Computed values

MoWC (11-20) surface (P3m1, #156), 7.6 Å thin film
functional: DFT (PBEsol)
work function φ: 4.2 eV

Nb2CIn MAX phase, Ti substituting for Nb, substituted fraction x = 1/16
functional: r2SCAN meta-GGA
DOS near E_F (about ±0.4 eV): 0.423 states/eV per atom

L10 AuNi
functional: DFT (PBE)
lattice parameter along the a axis: 2.931 Å
lattice constant c: 3.343 Å
density ρ: 14.78 g/cm^3
average nearest-neighbor distance: 2.663 Å
minimum nearest-neighbour distance: 2.663 Å

Nb2Ta3Si3C2 (Imm2, #44)
functional: optB88-vdW
formation energy: -0.2 eV atom⁻¹

CdPb2S2Se (P3m1, #156)
functional: HSE06@PBE
calculated widest DOS gap near the Fermi level E_F: 1.052 eV
calculated gap between the highest occupied and lowest unoccupied levels: 1.052 eV

hafnium zirconate (010) surface (P2_1/m, #11), 7.1 Å thin film
functional: PET-MAD-S 1.6 (machine-learned potential)
surface energy: 1.2 J/m2

zirconium(IV) oxide (C2/m, #12)
functional: DFT-LDA
remark: doubtful: it includes the strain energy of another functional's geometry
formation energy: -3.8 eV atom⁻¹
expt.: ZrO2 (phase not stated): formation enthalpy = -1086 kJ/mol (298 K)

brucite H2MgO2, two-dimensional (2D) nanosheet, layer count 4
functional: vdW-DF-cx
calculated band gap: 2.8 eV

ZnHgCdTe3 (010) surface (Imm2, #44), 11.4 Å thin film
functional: DFT (PBE)
surface energy: 0.2 J/m2

TiHfGe2Si2 (110) surface (F222, #22), 8.7 Å thin film
functional: PET-OMat-S (machine-learned potential)
surface energy: 1.7 J/m2

GeSi9 (Cm), neutral Cu interstitial, 30-atom cell, Si-rich
functional: DFT (PBE)
remark: doubtful: it includes the strain energy of another functional's geometry
defect formation enthalpy ΔH_f: 1.6 eV

manganese aluminum germanide, film, in (001) orientation,, thickness ≈ 12 Å, Ga substituted for the outermost Al
functional: DFT (PBEsol)
average nearest-neighbor distance: 2.568 Å
geometric thickness (center to center of the outermost atoms): 9.606 Å
minimum distance d_min from a substitution site to any atom in the rest of the slab: 2.610 Å

germanium-III (001) surface, hydrogen-terminated film, 7.0 Å thick
functional: DFT-LDA
calculated band gap: 1.5 eV

dipotassium tetrabromopalladate (P4/mmm, #123)
functional: DFT (PBEsol)
mean atomic volume: 33 A^3/atom
expt.: volume = 33.79 Å³/atom (diffraction)

protactinium(IV) bromide (101) surface (I4_1/amd, #141), 11.8 Å thin film
functional: SevenNet-l3i5 (machine-learned potential)
remark: doubtful: the cells may differ in a second way, such as a distortion that only some of them made, so their differences needn't come from the stated change
surface energy: -0.1 J/m2

AlGa2InP4 (R3m, #160), neutral Al-on-Ga antisite defect (site 3 of 4), supercell size: 48 atoms
functional: DFT (PBEsol)
avg. 1NN radial relaxation around the defect (+ outward, − inward): 0.003 Å
maximum host-atom displacement: 0.004 Å